First-principles data

MACE-MPA-0 (machine-learned potential) gives Bi3IrMn in Cmmm (remark: doubtful: it relaxed to a cell whose proportions differ from the given one's by over 8%) a cell volume per atom of 26.2 Å³/atom.

PBEsol predicts that BiRuTi6 in Pm-3 (at 6 GPa) has a cell volume per atom of 15.9 Å³/atom.

r2SCAN predicts that HgCd6Te7 in R3m has a cell volume per atom of 35.4 Å³/atom.

PBEsol predicts that Ta2Li2SeO3 in P3m1 has a cell volume per atom of 11.5 Å³/atom.

BLYP predicts that ordered In0.5Al0.5As0.25Sb0.75 in Fmm2 has a cell volume per atom of 33.4 Å³/atom.

MACE-MPA-0 (machine-learned potential) predicts that ordered Ge0.625Si0.375 in P-4m2 has a cell volume per atom of 22.1 Å³/atom.

r2SCAN+D3(BJ) gives tetragonal CHN in I4mm (at 1 GPa) a cell volume per atom of 11.6 Å³/atom.

r2SCAN+D3(BJ) predicts that C10H10Cl4N2Pt in C2/m (at 1.5 GPa) has a cell volume per atom of 10.7 Å³/atom. Measurements on C10H10Cl4N2Pt (C2/m) at ambient pressure find a volume of 11.74 Å³/atom (173 K, diffraction).

HSE06 predicts that VNa2S2F in C2/m has a cell volume per atom of 16.5 Å³/atom.

PET-OMAD-S (machine-learned potential) predicts that Pb3ZrTiSnO9 in Cm has a cell volume per atom of 13.5 Å³/atom.

GFN1-xTB (tight binding) predicts that InB3N3P in Amm2 has a cell volume per atom of 15.6 Å³/atom.

PBEsol gives ZnHg2Se3 in P-3m1 a cell volume per atom of 21.4 Å³/atom.

HSE06+D3 predicts that C7H7FN2S in P-1 (at 2 GPa) has a cell volume per atom of 9.2 Å³/atom.

PBEsol predicts that Zn3Ru2Y in P6/mmm has a cell volume per atom of 16.1 Å³/atom.

HSE06 predicts that ordered La4SbTe2Se0.5S0.5 in C2/m has a cell volume per atom of 32.2 Å³/atom.

SevenNet-0 (machine-learned potential) predicts that VNbN2 in Pmm2 (+1.5% uniaxial strain along [010]) has a cell volume per atom of 10.2 Å³/atom.

HSE06+D3 predicts that C6H8N10O10 in P-1 has a cell volume per atom of 10.1 Å³/atom. Experiment gives it a volume of 10.11 Å³/atom (173 K, diffraction).

PET-MAD-S 1.6 (machine-learned potential) gives Sn13C in I-4m2 (at 1 GPa) a cell volume per atom of 31.4 Å³/atom.

PET-OMat-S (machine-learned potential) predicts that W7V in P4/mmm has a cell volume per atom of 15.8 Å³/atom.

HSE06 gives MgAgAs-type NiErSb (-1% biaxial strain in the (110) plane) a cell volume per atom of 20.4 Å³/atom. Measurements on unstrained NiErSb (F-43m) find a volume of 20.55 Å³/atom (diffraction).

vdW-DF-cx gives AlNi4Y2Si3 in P-4m2 a cell volume per atom of 15.0 Å³/atom.

PET-OMat-S (machine-learned potential) gives CoCdCsH6 in P312 (at 12 GPa) a cell volume per atom of 10.9 Å³/atom.

r2SCAN predicts that ordered Zr0.5Ti3.5AuAg in I4mm (+1.5% biaxial strain in the (001) plane) has a cell volume per atom of 17.7 Å³/atom.

r2SCAN predicts that Co3Pd5 in P4/mmm (+3% biaxial strain in the (001) plane) has a cell volume per atom of 13.9 Å³/atom.

CHGNet 0.3.0 (machine-learned potential) gives InNi4La2Si3 in P-4m2 a cell volume per atom of 17.2 Å³/atom.

PBEsol gives In2Ag8Sb in C2/m a cell volume per atom of 19.1 Å³/atom.

PBEsol+D3(BJ) gives ordered In0.25Al0.75Se in P6_3mc a cell volume per atom of 24.3 Å³/atom.

PBEsol gives HgPb5S6 in C2/m (-0.8% biaxial strain in the (001) plane) a cell volume per atom of 24.6 Å³/atom.

PBEsol predicts that NbMo2Mn6Si3 in C2/m has a cell volume per atom of 11.9 Å³/atom.

PBEsol gives Ni2Ce3B2N3 in I4/mmm (+0.5% biaxial strain in the (001) plane) a cell volume per atom of 12.6 Å³/atom. Experimentally, unstrained Ni2Ce3B2N3 (I4/mmm) has a volume of 13.01 Å³/atom (diffraction).

rVV10 gives C22H8NiO6S12 in P2_1/c (at 1.5 GPa) a cell volume per atom of 13.1 Å³/atom. In experiments on C22H8NiO6S12 (P21/c) at ambient pressure, the volume is 14.38 Å³/atom (290 K, diffraction).

r2SCAN predicts that ordered In0.75Ga0.25P0.75As0.25 in P3m1 has a cell volume per atom of 25.0 Å³/atom.